At the r2SCAN level, a neutral Os-site vacancy (V_Os) in TiOsP (No. 157) (27-atom cell, chemical potentials of the pure elements) shows a formation energy of 0.63 eV.
At the r2SCAN level, the (100) RuPdGe₂ surface (No. 4) (film thickness 9.7 Å) shows a DOS near EF (about ±0.2 eV) of 0.278 states/eV per atom.
According to AM05, a Hf substitutional on Ti (Hf_Ti) in rock-salt TiC (No. 225) (1 out of 16) has a DOS near EF (about ±0.4 eV) of 0.155 states/eV per atom.
According to PBEsol, a neutral interstitial H atom (Hᵢ) in Cd₅HgS₅Se (No. 157) (36-atom cell, chemical potentials of the pure elements) has a formation energy of 1.15 eV.
According to PBE, the (001) PdAg₂ surface (No. 71) (film thickness 13.0 Å) has a DOS at EF of 0.350 states/eV per atom.
According to PBE+D3(BJ), a 2D sheet of 1T-SnSSe (1 layer thick) has an energy of cleavage of 0.34 J/m2.
At the LDA level, a 2D sheet of 1T-PtSe₂ (1 layer thick) shows an E_vac − E_VBM of 5.83 eV.
At the PBE level, MgCuCr4Se8 (F-43m) shows a highest spin moment of any atom of 2.920 μB and an E_mix (ref. CuCr₂Se₄ and MgCr₂Se₄, both I41/amd) of 14.76 meV/atom.
At the rev-vdW-DF2 level, a P substitutional on Te (P_Te) in MoSeTe (No. 186) (1 out of 8) shows a lattice parameter along the a axis of 3.407 angstrom, a lattice parameter c of 13.29 angstrom, an average distance from the dopant site to its 3 nearest neighbors of 2.422 angstrom and a relative change in mean atomic volume of -2.052 %.
As measured, CdCr2S4 (Fd-3m) has an ordered moment of 3 μB (normal cubic spinel, single crystal, for Cr, 2 K, SQUID magnetometry). According to r2SCAN+rVV10, spinel CdCr2S4 (Fd-3m) has a shear modulus (VRH average) of 33.61 GPa, a Hill-averaged Young's modulus of 89.94 GPa, an elastic constant C11 of 120.9 GPa, an elastic constant C12 of 78.42 GPa, an elastic constant C44 of 45.74 GPa and a highest spin moment of any atom of 2.791 μB.
Experiment gives CdS (P63mc) a = 4.135, c = 6.749 Å (wurtzite, 298 K). At the PBEsol level, greenockite (CdS) shows a lattice parameter along the a axis of 4.118 angstrom and a lattice parameter c of 6.703 angstrom.
According to r2SCAN, In4PAs3 (Cm) has a ΔEf of -0.38 eV/atom.
According to PBEsol, the (10-10) surface of Nb2AlC MAX phase (P63/mmc) (13.5 Å film) has a DOS near EF (about ±0.2 eV) of 0.538 states/eV per atom.
According to LDA, the (112̄0) MgCdSe₂ surface (No. 156) (film thickness 8.5 Å) has an E_vac − E_VBM of 6.29 eV.
At the PBE+D3(BJ) level, a Ta substitutional on W (Ta_W) in NbWS₄ (No. 187) (1 out of 4) shows a lattice parameter along the a axis of 3.248 angstrom, a lattice parameter c of 11.97 angstrom, an average distance from the dopant site to its 6 nearest neighbors of 2.454 angstrom and a relative change in mean atomic volume of 1.357 %.
At the PBEsol level, Sb₂ScFeO₆ (No. 160) (remark: not the ground state) shows a net magnetization of 0.50 μ_B/atom.
According to optB88-vdW, I substituting for Se (site 6 of 7) in Ta2W2Se7Te (P1) (1 in 14) has a DOS near EF (about ±0.4 eV) of 0.379 states/eV per atom.
At the revPBE+D3(BJ) level, a S substitutional on I (S_I) in a sheet of MgBrI (1 out of 12) shows a calculated largest energy gap near the Fermi level of 3.848 eV and a calculated HOMO-LUMO energy gap ΔEHL of 0.000 eV.
According to revPBE, TiSiO4 (I41md) has a calculated E_gap of 1.54 eV.
At the MACE-MPA-0 (machine-learned potential) level, a neutral O-site vacancy (V_O) in Rb₃AuO₂ (No. 167) (24-atom cell, chemical potentials of the pure elements) shows a formation energy of 3.30 eV.
According to PBE, the (100) surface of Si5CGe4 (Imm2) (3.7 Å film) (remark: doubtful: it includes the strain energy of another functional's geometry) has a surface energy γ of 0.80 J/m2.
At the PBE level, a Ga substitutional on Pb (Ga_Pb) (site 2 of 2) in Pb₃SnSe₄ (No. 166) (1 out of 12) shows a calculated HOMO-LUMO energy gap ΔEHL of 0.000 eV.
At the revTPSS level, the (112̄0) PbSb2O6-type CaSb₂O₆ surface (No. 162) (film thickness 7.9 Å) shows an E_vac − E_VBM of 7.18 eV.
At the PBEsol level, the (100) CaMnSn surface (No. 129) (film thickness 11.1 Å) (remark: not the ground state) shows a surface energy γ of 0.98 J/m2.
At the PBE level, Zn₃Si₂GeN₆ (No. 157) (remark: without LO-TO splitting) shows a top zone-centre optical mode of 951 cm-1.
At the RPBE level, the (112̄0) HgZnSe₂ surface (No. 156) (film thickness 6.2 Å) shows an EA of 3.98 eV.
According to PBEsol, a Br substitutional on I (Br_I) in a sheet of MgI₂ (1 out of 24) has an E_vac − E_VBM of 6.62 eV.
At the PET-MAD-S 1.6+D3(BJ) (machine-learned potential) level, a 2D sheet of Mo₂SSe₃ (No. 31) (1 layer thick) shows an energy of cleavage of 0.43 J/m2.
At the PBE level, the (110) MgHgS₂ surface (No. 123) (film thickness 8.1 Å) shows a surface energy γ of 0.24 J/m2.
According to vdW-DF-cx, a neutral In-site vacancy (V_In) (next to 1 C and 3 O) in In₂CO (No. 160) (28-atom cell, chemical potentials of the pure elements) (remark: doubtful: it includes the strain energy of another functional's geometry) has a formation energy of 2.06 eV.
At the PBEsol level, Rh₂CoNiTi₄ (No. 123) shows a ΔEf of -0.54 eV/atom.
According to PBEsol, the (010) cubic PdSe₂ surface (film thickness 12.5 Å) (remark: doubtful: it includes the strain energy of another functional's geometry) has a surface energy γ of 0.47 J/m2.